Benchmark for ScRhGe (P-62m)

### Lattice constant c
| source | value | notes |
|---|---|---|
| DFT-r2SCAN | 3.84 Å | calculated |
| measured | 3.794 Å | - |

### Lattice constant a
| source | value | notes |
|---|---|---|
| DFT-r2SCAN | 6.663 Å | calculated |
| measured | 6.672 Å | - |